DFT results

In2Al3N5 [C2/m], +2% biaxial strain in the (001) plane | HSE06 | calculated Eg (direct) 3.295 eV
Sc₂Ti₂BiSb [I4mm] | vdW-DF3-opt2 | calculated Eg 0.00 eV
CdZrN₂ [I4₁/amd] | WC | mean atomic volume 12.8 A^3/atom
RaMnTeO₆ [P312], at 6 GPa | AK13 | net magnetic moment μ 0.33 Bohr magnetons per atom
NaCl-type zirconium monosulfide | r²SCAN | ΔHf -1.60 eV/atom
Ba₄Zn₂PNAs₂ [Pm] | HSE06 | calculated Eg 1.19 eV
CuHgScTe3 [Cm] | PBEsol | calculated Eg (direct) 0.830 eV
Ge2TiTe4 [C2/m] | r²SCAN (remark: doubtful: the average over energy may be far from the value at the Fermi level itself, and can even change the other way) | DOS near EF (about ±0.2 eV) 0.259 states/eV per atom
Zr₄PtCu [I422], +2% biaxial strain in the (100) plane | BEEF-vdW | DOS near EF (about ±0.2 eV) 1.132 states/eV per atom | ΔE vs. the undeformed cell 5.737 meV per atom | avg. in-plane stress (+ = tension) 2.273 GPa
Al₂SeSCl₂ [Pm], +2.4% uniaxial strain along [010] | QSGW | onset energy of strong light absorption (abs. coeff. 10/μm) 6.893 eV | power reflection coefficient at 589 nm 9.184 % | refractive index at 589 nm 1.870 | Im(ñ) at 589 nm 0.000 | refractive index at 193 nm 2.350 | Im(ñ) at 193 nm 0.017
C₅H₈O₃ [C2/c] | rVV10 | electron effective mass m* 3.19 m_0
Sr₃NiN₂O [P4/mmm], +1.5% biaxial strain in the (001) plane | vdW-DF-cx | maximum site-projected spin moment 0.949 μ_B
Ti2SiMoC4 [P3m1], -1% biaxial strain in the (0001) plane | r²SCAN | lattice parameter a 3.198 Å | lattice parameter c 22.02 Å | density 4.559 g/cm^3 | ⟨dNN⟩ 1.962 Å | smallest first-neighbour distance of molybdenum 1.952 Å | longest center-to-vertex distance in the Mo coordination polyhedron 2.079 Å
Ta₃ZnN [Cmcm], at 6 GPa | LDA | calculated Eg 0.00 eV
WCo₃ [P-6m2] | r2SCAN+SOC | net magnetic moment μ 1.18 Bohr magnetons per atom
Zr2ZnAl [Pmmm] | r²SCAN | isotropic aggregate VS 2.656 km/s | Debye temperature ΘD from the average sound velocity 333.3 K
B6As5Sb [Cm], on the lattice of B6P5Sb | PBEsol | calculated Eg 0.58 eV
TiNi₂Ga [P4/mmm] | LDA | ΔHf -0.47 eV/atom [measured: TiNi2Ga (Fm-3m): formation enthalpy = -170 kJ/mol, or -0.4405 eV/atom (298 K, direct reaction calorimetry)]
Ti₃Nb₂Ru₃ [Cmmm] | PBEsol | DOS near EF (about ±0.2 eV) 0.698 states/eV per atom
ZrSnPt₂Se₈ [P1], -2% biaxial strain in the (001) plane | HSE06 | calculated Eg (direct) 1.335 eV
Ta2CrFeRu2 [C2/m], +4.5% uniaxial strain along [100] | WC (remark: doubtful) | net magnetic moment μ 0.19 Bohr magnetons per atom
SnPtO₄ [Cmmm] | r²SCAN | mean atomic volume 11.5 A^3/atom
ScRuCuSn [F-43m] | r²SCAN | density 8.334 g/cm^3 | ⟨dNN⟩ 2.770 Å | lattice parameter a 6.396 Å | mean Ru-site bond distance (CN = 8) 2.770 Å
FePd₂Mn₅ [I4/mmm], at 1.5 GPa | PBEsol (remark: doubtful) | mean atomic volume 11.7 A^3/atom